DFT results

Hf1 N4 Ti2 Zr1 (space group P4/mmm)
functional: GGA-PBEsol
density of states within about 0.2 eV of the Fermi level: 0.396 states/eV per atom
shear modulus (Hill average): 181.1 GPa
Young's modulus (Hill average): 447.1 GPa
elastic constant C11: 515.3 GPa
elastic constant C12: 211.3 GPa
elastic constant C13: 111.8 GPa

Li2CuGe (space group F-43m)
functional: LDA
density of states within about 0.2 eV of the Fermi level: 0.247 states/eV per atom
mean Fermi velocity: 9.657 10⁵ m/s

Ta2MoN3 (space group P-6m2)
functional: LDA
density of states within about 0.2 eV of the Fermi level: 0.374 states/eV per atom

hcp Cd (space group P6_3/mmc)
functional: r²SCAN
density of states within about 0.2 eV of the Fermi level: 0.205 states/eV per atom
mean Fermi velocity: 15.01 10⁵ m/s

LaIrSi3 (space group I4mm)
functional: GGA-PBEsol
density of states within about 0.2 eV of the Fermi level: 0.323 states/eV per atom
shear modulus (Hill average): 71.35 GPa
Young's modulus (Hill average): 181.9 GPa
elastic constant C11: 228.7 GPa
elastic constant C12: 73.96 GPa
elastic constant C13: 92.77 GPa

Nb2AlC (space group P63/mmc), on the lattice of V2AlC
functional: GGA-PBEsol
density of states within about 0.2 eV of the Fermi level: 0.275 states/eV per atom

L12 ScIn3
functional: r²SCAN
density of states within about 0.2 eV of the Fermi level: 0.461 states/eV per atom

ordered Mg0.5Zn0.5Ag (space group Fm-3m)
functional: rSCAN
density of states within about 0.2 eV of the Fermi level: 0.251 states/eV per atom
mean Fermi velocity: 13.94 10⁵ m/s

AlB2-type ZrB2 (space group P6/mmm), at 10 GPa
functional: GGA-PBEsol
density of states within about 0.2 eV of the Fermi level: 0.099 states/eV per atom
shear modulus (Hill average): 265.8 GPa
Young's modulus (Hill average): 610.3 GPa
elastic constant C11: 650.0 GPa
elastic constant C12: 75.76 GPa
elastic constant C13: 160.7 GPa
experimental value: ZrB2 (P6/mmm) at ambient pressure: shear modulus = 221 GPa, C11 = 567.8 GPa (single crystal, 300 K), C13 = 120.5 GPa (single crystal, 300 K); ZrB2 (hexagonal, P6/mmm) at ambient pressure: Young's modulus = 495 GPa (orientation average from single-crystal elastic constants), C12 = 57 GPa

TaW (space group Pm-3m)
functional: GGA-PBE
density of states within about 0.2 eV of the Fermi level: 0.730 states/eV per atom
mean Fermi velocity: 6.772 10⁵ m/s
Drude plasma energy (mean over directions): 7.927 eV
resistivity times mean free path, ρλ (mean over directions): 6.236 10⁻¹⁶ Ω m²

Mo3 N4 Nb1 (space group P4/mmm)
functional: GGA-PBE
density of states within about 0.2 eV of the Fermi level: 0.688 states/eV per atom

B2 ScAg (space group Pm-3m), at 2.5 GPa
functional: r²SCAN
density of states within about 0.2 eV of the Fermi level: 0.695 states/eV per atom
mean Fermi velocity: 5.321 10⁵ m/s
Drude plasma energy (mean over directions): 5.456 eV
resistivity times mean free path, ρλ (mean over directions): 9.729 10⁻¹⁶ Ω m²

Cu2 In1 Sn1 (space group P-6m2)
functional: GGA-PBE
density of states within about 0.2 eV of the Fermi level: 0.357 states/eV per atom
mean Fermi velocity: 10.42 10⁵ m/s

B2 ScPt
functional: GGA-PBEsol
density of states within about 0.2 eV of the Fermi level: 0.624 states/eV per atom
Drude plasma energy (mean over directions): 7.318 eV
resistivity times mean free path, ρλ (mean over directions): 7.192 10⁻¹⁶ Ω m²

Hf1 Ni1 Ru1 Si2 (space group I-4m2)
functional: GGA-PBEsol
density of states within about 0.2 eV of the Fermi level: 0.456 states/eV per atom
shear modulus (Hill average): 94.50 GPa
Young's modulus (Hill average): 245.5 GPa
elastic constant C11: 294.7 GPa
elastic constant C12: 158.3 GPa
elastic constant C13: 145.2 GPa

BaGe (space group Cmcm), on the lattice of BaSi
functional: GGA-PBEsol
density of states within about 0.2 eV of the Fermi level: 0.371 states/eV per atom

Ag1 Au2 Sn1 (space group P-6m2)
functional: r²SCAN
density of states within about 0.2 eV of the Fermi level: 0.452 states/eV per atom
mean Fermi velocity: 8.486 10⁵ m/s
Drude plasma energy (mean over directions): 7.249 eV
Drude plasma energy (in the basal plane): 7.208 eV
Drude plasma energy (along c): 7.330 eV
resistivity times mean free path, ρλ (mean over directions): 9.673 10⁻¹⁶ Ω m²

Ti2AlB (space group P63/mmc), on the lattice of Ti2AlC
functional: WC
density of states within about 0.2 eV of the Fermi level: 0.750 states/eV per atom

TiTaAl2 (space group Pmmm)
functional: r²SCAN
density of states within about 0.2 eV of the Fermi level: 0.557 states/eV per atom
mean Fermi velocity: 4.647 10⁵ m/s
shear modulus (Hill average): 80.07 GPa
Young's modulus (Hill average): 202.6 GPa
Drude plasma energy (mean over directions): 5.195 eV
resistivity times mean free path, ρλ (mean over directions): 10.47 10⁻¹⁶ Ω m²

alpha′-Ag3In (space group Pm-3m), -1.5% biaxial strain in the (001) plane, other dimensions held
functional: GGA-PBEsol
remark: doubtful
density of states within about 0.2 eV of the Fermi level: 0.285 states/eV per atom
energy relative to the unstrained cell: 5.081 meV/atom

B2 MgAu (space group Pm-3m), -2.4% uniaxial strain along [001], other dimensions held
functional: vdW-DF-cx
density of states within about 0.2 eV of the Fermi level: 0.270 states/eV per atom
mean Fermi velocity: 13.14 10⁵ m/s
Drude plasma energy (mean over directions): 8.902 eV
Drude plasma energy (in the basal plane): 8.925 eV
Drude plasma energy (along c): 8.856 eV
resistivity times mean free path, ρλ (mean over directions): 8.617 10⁻¹⁶ Ω m²

hexagonal ReB2, at 12 GPa
functional: GGA-PBE
density of states within about 0.2 eV of the Fermi level: 0.211 states/eV per atom

Co1 Li1 Te2 (space group R-3m)
functional: GGA-PBEsol
density of states within about 0.2 eV of the Fermi level: 0.497 states/eV per atom
mean Fermi velocity: 2.770 10⁵ m/s

N1 Ta1 V1 (space group P3m1)
functional: r²SCAN
density of states within about 0.2 eV of the Fermi level: 0.488 states/eV per atom
mean Fermi velocity: 4.716 10⁵ m/s
shear modulus (Hill average): 132.3 GPa
Young's modulus (Hill average): 340.7 GPa
elastic constant C11: 480.1 GPa
elastic constant C12: 127.2 GPa

Al1 Cu1 Ni1 (space group I4mm)
functional: PW91
density of states within about 0.2 eV of the Fermi level: 0.451 states/eV per atom
mean Fermi velocity: 6.593 10⁵ m/s

HfZrCAs (space group P3m1)
functional: GGA-PBE
density of states within about 0.2 eV of the Fermi level: 0.671 states/eV per atom
mean Fermi velocity: 2.983 10⁵ m/s

CsCl-type BePd
functional: GGA-PBEsol
density of states within about 0.2 eV of the Fermi level: 0.408 states/eV per atom
shear modulus (Hill average): 72.32 GPa
Young's modulus (Hill average): 192.9 GPa
elastic constant C11: 264.9 GPa
elastic constant C12: 158.1 GPa
elastic constant C44: 88.55 GPa

N2 Nb1 V1 (space group P-6m2)
functional: GGA-PBEsol
density of states within about 0.2 eV of the Fermi level: 0.169 states/eV per atom
mean Fermi velocity: 2.475 10⁵ m/s
shear modulus (Hill average): 236.6 GPa
Young's modulus (Hill average): 576.4 GPa
elastic constant C11: 604.2 GPa
elastic constant C12: 207.5 GPa

L11 PtCu (space group R-3m), at 5 GPa
functional: GGA-PBEsol
remark: doubtful
density of states within about 0.2 eV of the Fermi level: 0.414 states/eV per atom
Drude plasma energy (along c): 5.075 eV

β-Sn (space group I4_1/amd)
functional: GGA-PBEsol
density of states within about 0.2 eV of the Fermi level: 0.471 states/eV per atom
mean Fermi velocity: 12.85 10⁵ m/s
Drude plasma energy (mean over directions): 9.188 eV
Drude plasma energy (in the basal plane): 9.430 eV
Drude plasma energy (along c): 8.684 eV
resistivity times mean free path, ρλ (mean over directions): 8.111 10⁻¹⁶ Ω m²

ordered W0.5Mo2.5Pt (space group P-4m2)
functional: r²SCAN
density of states within about 0.2 eV of the Fermi level: 0.888 states/eV per atom

RuWN (space group P4/nmm), on the lattice of ZrWN
functional: GGA-PBE
density of states within about 0.2 eV of the Fermi level: 0.953 states/eV per atom